orthorhombic Nb3V5 (Cmmm) / GGA-PBEsol / volume: 14.7 Å3/atom
hexagonal Hf3Zr3GaBi2 (P-62m) / AM05 / volume: 21.7 Å3/atom
monoclinic Zn2Si2PAs3 (C2) / PBEsol+D3(BJ) / volume: 20.5 Å3/atom
tetragonal BaSrRu2O6 (I-42m) / GGA-PBEsol / volume: 12.3 Å3/atom
monoclinic MgSn4ZnO6 (Cm) / r²SCAN+D3(BJ) / volume: 17.1 Å3/atom
tetragonal MnNi6Al (P4/mmm) / GGA-PBEsol / volume: 10.8 Å3/atom
triclinic Ir2RhS8 (P-1) / PET-MAD-S 1.6 (machine-learned potential) / volume: 16.7 Å3/atom
orthorhombic Y8O5N (C222) / MACE-MPA-0 (machine-learned potential) / volume: 16.6 Å3/atom
Ta4Pt4Si3Ge (Cm) / r²SCAN+SOC / volume: 15.6 Å3/atom
cubic perovskite cesium cadmium bromide / r2SCAN meta-GGA / volume: 34.1 Å3/atom; vs expt.: volume 30.28 Å³/atom (diffraction)
V2MnSn3Si3 (C2) / PET-OMat-S (machine-learned potential) / volume: 16.1 Å3/atom
beta-gallium oxide / SevenNet-0 (machine-learned potential) / volume: 11.0 Å3/atom; vs expt.: volume 10.44 Å³/atom (273 K, diffraction)
orthorhombic La3PAs2 (Immm) / SevenNet-l3i5 (machine-learned potential) / volume: 29.0 Å3/atom
tetragonal Ru4CoNi3Al8 (I4/mmm) / PET-OMat-S (machine-learned potential) / volume: 12.8 Å3/atom
tetragonal Fe6CoPt (P4/mmm) / EAM (force field) / volume: 11.5 Å3/atom
tetragonal BaGeAs2 (I-42d) / GGA-PBEsol / volume: 27.4 Å3/atom